SnHg₂Zn₂Te₅ [R3m, #160] | LDA (remark: doubtful: it includes the strain energy of another functional's geometry) | energy of formation -0.15 eV/atom
YIn₃Sc₄Te₄ [I4mm, #107] | r2SCAN+rVV10 (remark: doubtful: it includes the strain energy of another functional's geometry) | energy of formation -0.57 eV/atom
Ta₄Nb₄MnFe [Cmmm, #65] | PBEsol (remark: doubtful: it relaxed to a cell whose proportions differ from the given one's by over 8%) | energy of formation -0.07 eV/atom
TaNbCN [P3̄m1, #164] | HSE06 | energy of formation -0.64 eV/atom
TiCoIrAl [Pmmm] | PET-OMat-S (machine-learned potential) | energy of formation -0.73 eV/atom
Ta5Pt [Cmmm] | PBEsol | energy of formation -0.24 eV/atom
IrGa [Pnma] | MS-B86bl (remark: doubtful: it includes the strain energy of another functional's geometry) | energy of formation -0.28 eV/atom; vs experiment: IrGa (Pm-3m): formation enthalpy = -86.6 kJ/mol (298 K, direct synthesis calorimetry)
TaMo₂ [Cmmm, #65] | LAK (remark: doubtful: it includes the strain energy of another functional's geometry) | energy of formation -0.13 eV/atom
Y3PSe2 [P-3m1] | PBEsol+SOC (remark: doubtful: it includes the strain energy of another functional's geometry) | energy of formation -1.85 eV/atom
BiAlO₃ [R3̄, #148] | LDA (remark: doubtful: it relaxed to a cell whose proportions differ from the given one's by over 8%) | energy of formation -2.39 eV/atom
GeSn₁₀C [P3m1, #156] | PBEsol | energy of formation 0.32 eV/atom
Zn₃InAlS₆ [R3m, #160] | GAM (remark: doubtful: it includes the strain energy of another functional's geometry) | energy of formation -0.44 eV/atom
Au₂Zn [I4/mmm, #139] | RPA@r2SCAN (remark: doubtful: it includes the strain energy of another functional's geometry) | energy of formation -0.19 eV/atom
MoMnFeAl [P4mm, #99] | RPA@PBEsol (remark: doubtful: it includes the strain energy of another functional's geometry) | energy of formation -0.13 eV/atom
Sc₂Ge₂S₇ [C2/m, #12] | rSCAN (remark: doubtful: it includes the strain energy of another functional's geometry) | energy of formation -1.03 eV/atom
Ru₂NiAl₃ [Cmmm, #65] | mBEEF (remark: doubtful: it includes the strain energy of another functional's geometry) | energy of formation -0.89 eV/atom
SrBaSeTe [R3m, #160] | PBEsol+D3(BJ) (remark: doubtful: it includes the strain energy of another functional's geometry) | energy of formation -1.88 eV/atom
Rb₄Br₃I [Cmmm, #65] | WC (remark: doubtful: it includes the strain energy of another functional's geometry) | energy of formation -1.80 eV/atom
Pb₇S₅Se₂ [R3m, #160] | PET-OMAD-S (machine-learned potential) | energy of formation -0.40 eV/atom
In₂Al₂SbAs₃ [P4̄m2, #115] | PBEsol+D3(BJ)-ATM | energy of formation -0.17 eV/atom
La₄Sc₂O₉ [P3m1, #156] | rev-vdW-DF2 (remark: doubtful: it includes the strain energy of another functional's geometry) | energy of formation -3.57 eV/atom
Sc₆O [P3̄1m, #162] | PBEsol | energy of formation -0.87 eV/atom
Ba₂Au₃Ga [Pmm2, #25] | BEEF-vdW | energy of formation -0.73 eV/atom
Ti₂CoAl₃ [R3̄m, #166] | TM | energy of formation -0.44 eV/atom
Ag₂CdPbS₂Se₂ [Fmm2, #42] | PBEsol | energy of formation -0.21 eV/atom
MgTiIrGa [F4̄3m, #216] | PET-OMAD-S (machine-learned potential) | energy of formation -0.53 eV/atom
Zr3N2S [P63/mmc] | LDA (remark: doubtful: it includes the strain energy of another functional's geometry) | energy of formation -2.05 eV/atom
CSi₁₁ [P3m1, #156] | LDA (remark: doubtful: it includes the strain energy of another functional's geometry) | energy of formation 0.19 eV/atom
InGa3PBi3 [Amm2] | r²SCAN | energy of formation -0.01 eV/atom
ZrPt₂Cu [I4/mmm, #139] | AM05 (remark: doubtful: it includes the strain energy of another functional's geometry) | energy of formation -0.81 eV/atom
InGa₂BP₄ [Cm, #8] | vdW-DF2 (remark: doubtful: it includes the strain energy of another functional's geometry) | energy of formation -0.12 eV/atom
RhNiP [F-43m] | SOGGA | energy of formation -0.69 eV/atom